Experiment gives In3Se4 (phase not stated) an optical gap of 0.55 eV (approximate, self-doped n-type). An isolated sheet of In3Se4 (indium selenide) (R-3m) (2L) was studied in HISS, where its calculated band gap equals 0.00 eV.
Within DFT-r2SCAN, neutral V(Al) (13-fold site) in Ir3PtAl4 intermetallic (P4/mmm) (32 atoms/cell) is found to have a density of states within about 0.4 eV of the Fermi level of 0.241 states/eV per atom.
As measured, undoped Ge2SSe (alloy, Pnma) has a band gap of 1.38 eV (polarised absorption and photoreflectance). Neutral S(Se) (site 2 of 4) in Ge2SSe (Cm) (48 atoms/cell) was studied in DFT-HSE06, where its calculated widest gap near the Fermi level equals 0.470 eV and its calculated gap between filled and empty levels equals 0.470 eV.
Within r²SCAN+rVV10, neutral V(Mn) in TaMnPt2 intermetallic (P4/mmm) (32 atoms/cell) is found to have a density of states within about 0.4 eV of the Fermi level of 0.453 states/eV per atom, a spin polarisation near the Fermi level of -42.12 %, a net spin moment of the cell of 12.87 μB and a largest spin moment on one atom of 3.079 μB.
The (100) surface of Al3PAs2 (I-4m2) (4.0 Å film) was studied in DFT-r2SCAN, where its ionization energy equals 5.95 eV.
VPd3 (Pm-3m) was studied in DFT-r2SCAN (remark: doubtful), where its density of states within about 0.2 eV of the Fermi level equals 0.940 states/eV per atom and its spin polarisation near the Fermi level equals 69.43 %.
In experiments on Ba2Cd2Sb3 (C2/m), a = 18.072, b = 4.824, c = 13.403 Å (170 K, X-ray diffraction, on the paper's own axes). Ba2Cd2Sb3 (barium cadmium antimonide) (C2/m) was studied in DFT-r2SCAN, where its lattice constant a equals 18.28 Å, its lattice constant b equals 4.874 Å, its lattice constant c equals 13.53 Å and its β of the conventional cell equals 126.8 °.
Within GAM, the (100) surface of PtCu3 (I4/mmm) (3.7 Å film) is found to have a work function of 4.68 eV.
Within r²SCAN+rVV10, the (001) face of ScTiNi intermetallic (Pnma) (7.3 Å thick film) is found to have a surface energy of 2.11 J/m2.
Within DFT-HSE06, the (010) face of La3Co2Ga3 intermetallic (C2/m) (8.7 Å thick film) is found to have a work function of 3.29 eV.
Lu6WO12 (lutetium tungsten oxide) (R-3) was studied in DFT-PBEsol, where its calculated widest gap near the Fermi level equals 2.622 eV and its calculated gap between filled and empty levels equals 2.622 eV.
Zr6VSb2 (P-62m) was studied in DFT-r2SCAN, where its density of states within about 0.4 eV of the Fermi level equals 0.809 states/eV per atom, its shear modulus (Hill average) equals 39.30 GPa, its Young's modulus (Hill average) equals 105.5 GPa, its elastic constant C11 equals 159.3 GPa, its elastic constant C12 equals 119.5 GPa and its elastic constant C13 equals 78.80 GPa.
The (100) face of Y4BiTe3 (yttrium bismuth telluride) (I4/mmm) (9.2 Å thick film) was studied in DFT-HSE06, where its calculated band gap equals 0.00 eV.
The (100) face of MnCo4Ni4 intermetallic (I4/mmm) (7.4 Å thick film) was studied in MEAM (force field), where its surface energy equals 1.94 J/m2.
Hf4VGa3 intermetallic (I4/mcm) was studied in DFT-HSE06 (remark: doubtful: it includes the strain energy of another functional's geometry), where its formation energy equals -0.42 eV/atom.
Within r²SCAN+D3(BJ)-ATM, neutral Ti(i) in Ti4N (titanium nitride) (Pm-3m) (N-rich limit, 35-atom supercell) is found to have a formation energy of 4.71 eV.
Within r²SCAN+SOC, the (100) surface of CaCuPtGe2 (I-4m2) (4.2 Å film) is found to have a work function of 3.84 eV.
Mg2AgInSe4 (magnesium silver indium selenide) (Cm) was studied in r²SCAN+rVV10 (remark: doubtful), where its hole mass (harmonic mean over directions) equals 0.712 m_e.
The (10-10) surface of HfZr2Co3 (P-3m1) (11.5 Å film) was studied in DFT-PBEsol, where its surface energy equals 2.02 J/m2.
The (11-20) surface of VMo2CrN4 (P3m1) (5.5 Å film) was studied in DFT-HSE06, where its calculated band gap equals 0.00 eV.
Within DFT-r2SCAN, the (100) surface of Sc2MoGa5 (I4mm) (6.1 Å film) is found to have a mean distance to the nearest neighbour of 2.602 Å, a distance between the film's outermost nuclei of 5.392 Å and a shortest distance between two atoms of 2.436 Å.
Within DFT-HSE06, a neutral Ti vacancy in a sheet of ZrTi3Se8 (36-atom cell) (remark: doubtful) is found to have a work function of 6.13 eV.
Within DFT-r2SCAN, Ti substituting for Fe in L12 Ni3Fe (Pm-3m) (25% Ti) is found to have a density of states within about 0.4 eV of the Fermi level of 0.580 states/eV per atom, a spin polarisation near the Fermi level of -53.72 %, a net spin moment of the cell of 15.71 μB and a largest spin moment on one atom of 3.212 μB.
Within DFT-HSE06, neutral V(Te) in Pb5S2SeTe2 (C2/m) (30 atoms/cell) is found to have a mean outward shift of the defect site's first shell of neighbours of -0.105 Å and a largest shift of a host atom of 0.373 Å.
CoPt7Ge4 (cobalt platinum germanide) (Pm) was studied in DFT-PBEsol (remark: doubtful: it relaxed to a cell whose proportions differ from the given one's by over 8%), where its volume equals 14.7 Å³/atom.
Within DFT-HSE06, Na2LaSbTe3S (Pm) is found to have a calculated band gap of 1.62 eV.
Within vdW-DF, Ni(Co) in RuCo2PtAl4 intermetallic (C2/m) (1 out of 8) (remark: doubtful: it includes the strain energy of another functional's geometry) is found to have a substitution energy of -0.11 eV.
An isolated sheet of kermesite (Sb2OS2) (layer number N = 1) was studied in vdW-DF3-opt2, where its electron affinity equals 3.67 eV.
Within r²SCAN+D3(BJ)+SOC, Nb substituting for Ti in Hf3TiAl8 (R3m) (1 in 4) is found to have a density of states within about 0.4 eV of the Fermi level of 0.384 states/eV per atom.
Within r²SCAN+D4, LiGaSi2O6 (001) (C2/c) (9.9 Å thick film) is found to have an ionization energy of 6.58 eV.
Within DFT-PBEsol, neutral Co(Ag) (next to 4 Ag, 4 Co and 4 Ir) in IrCo3Ag3Cu intermetallic (P-4m2) (32 atoms/cell) is found to have a density of states within about 0.4 eV of the Fermi level of 1.082 states/eV per atom, a spin polarisation near the Fermi level of -63.35 %, a net spin moment of the cell of 26.22 μB and a largest spin moment on one atom of 1.839 μB.
Within HISS, Ni substituting for Fe (next to 8 Co and 6 Fe) in Fe6Co5Pt (P-3m1) (1 in 18) is found to have a density of states within about 0.4 eV of the Fermi level of 0.153 states/eV per atom, a spin polarisation near the Fermi level of 34.43 %, a net spin moment of the cell of 87.01 μB and a largest spin moment on one atom of 3.592 μB.